Calculations on a substitutional S impurity at the Te site (S$_{\mathrm{Te}}$) (next to 3 W) in ordered Mo$_{0.5}$W$_{0.5}$Te$_{2}$ (P$\bar{6}$m2) (1-in-16 replacement) with HSE06@PBE yield a calculated maximum bandgap in the neighbourhood of the Fermi energy of 1.077 eV and a calculated HOMO-LUMO energy gap ΔE$_{HL}$ of 1.077 eV.

With PET-MAD-S 1.6 (machine-learned potential), we obtain for a neutral Nb vacancy (V$_{\mathrm{Nb}}$) in A15 Nb$_{3}$Ir (Ir-rich environment, 32 atoms per supercell) a formation energy of 2.3 eV.

Calculations on Cu$_{2}$Al$_{3}$ (0001) (P$\bar{3}$m1) (10.0 Å thick film) with PBEsol (remark: doubtful) yield a DOS within ~0.2 eV of E$_{F}$ of 0.374 states/eV per atom.

With PBE, we obtain for Cs2Sn2Cl3Br3 (Amm2) a volume per atom of 38 Å^3/atom.

With PBE, we obtain for a substitutional Zn impurity at the Al site (Zn$_{\mathrm{Al}}$) in YScAlN$_{3}$ (P3m1) (1-in-4 replacement) (remark: doubtful: the moment doesn't fit the electron count, so bands are partly filled on this k-mesh) a net spin magnetisation per cell of 0.696 μB and a largest on-site spin moment of 0.104 μB.

With r²SCAN, we obtain for ordered GeS$_{0.5}$Se$_{1.5}$ (C2) a calculated maximum bandgap in the neighbourhood of the Fermi energy of 2.118 eV and a calculated HOMO-LUMO energy gap ΔE$_{HL}$ of 2.118 eV.

Calculations on an atomically thin sheet of ZrSSe (P3m1) (2 layers thick) with PBE+D3(BJ) (remark: doubtful) yield an E$_{vac}$ − E$_{VBM}$ of 5.8 eV.

Calculations on MgZrSb$_{2}$ (11$\bar{2}$0) (R$\bar{3}$m) (8.1 Å thick film) with PBEsol yield a calculated E$_{gap}$ of 0.0 eV.

As measured, BaS (Fm-3m) has a band gap of 3.88 eV. Calculations on NaCl-type BaS with GW (G0W0 from PBE) yield a calculated E$_{gap}$ of 3.4 eV.

With PET-OMAD-S (machine-learned potential), we obtain for B1 LaSe (110) (10.6 Å thick film) a surface formation energy of 0.7 J m-2.

Calculations on a sheet of BaHfSe6 with rVV10 (remark: doubtful) yield a DOS within ~0.4 eV of E$_{F}$ of 0.350 states/eV per atom.

Experiment gives CuGaSe2 (I-42d) an electron affinity of 4 eV. With LDA, we obtain for the (110) surface of chalcopyrite CuGaSe2 (I-42d) (4.0 Å film) an electron affinity of 3.9 eV.

Experimentally, bulk InN (zincblende, F-43m) has a band gap of 0.61 eV (direct). Calculations on cubic InN (110) (7.1 Å thick film) with HSE06 yield a calculated smallest direct gap of 1.336 eV.

Calculations on Si$_{2}$GeO$_{6}$ (C222) with PBE+D3 yield a calculated E$_{gap}$ of 4.5 eV.

Calculations on ordered Cd$_{0.5}$Zn$_{0.25}$Hg$_{0.25}$S$_{0.25}$Se$_{0.75}$ (Pm) with Stillinger-Weber (force field) yield a transverse elastic wave velocity in the polycrystal of 2.196 km/s and a Debye temperature (elastic) of 246.9 K.

With LDA, we obtain for ordered Hf$_{0.5}$Zr$_{0.5}$O$_{2}$ (110) (I4$_{1}$/a) (7.2 Å thick film) an electron affinity of 2.8 eV.